Computed values

## CaRh4Be2Ge2 (I4/mmm)
r²SCAN results
volume: 14.5 Å³ per atom

## rhombohedral Sc₂RhAl₃ (R-3m)
r²SCAN results
volume: 17.1 Å³ per atom

## Tl2WO4 (I4/mmm)
HSE results
volume: 17.4 Å³ per atom

## Be2HBO3F2 (P1)
HSE results
volume: 10.3 Å³ per atom

## rhombohedral Ba₂FeRuO₆ (R3m)
r²SCAN results
volume: 13.3 Å³ per atom

## KNaS (Pnma)
r²SCAN results
volume: 24.9 Å³ per atom

## KScF4 (Cmcm)
r²SCAN results
volume: 16.8 Å³ per atom
measured: KScF4 (C2/m): volume = 16.71 Å³/atom (293 K, diffraction)

## cubic Sc₅Mg₃Rh₂Cd₂ (F-43m)
GGA-PBEsol results
volume: 20.7 Å³ per atom

## monoclinic Tl₂CuBeF₆ (C2/c)
r²SCAN results
volume: 15.6 Å³ per atom

## orthorhombic barium metaniobate (Pmma)
r²SCAN results
volume: 14.1 Å³ per atom
measured: BaNb2O6 (P21/c): volume = 13.86 Å³/atom (diffraction)

## NbCoGa8 (Pm-3m)
r²SCAN results
volume: 18.7 Å³ per atom

## monoclinic Ac₂CoMnO₆ (C2/m)
r²SCAN+U results
volume: 12.3 Å³ per atom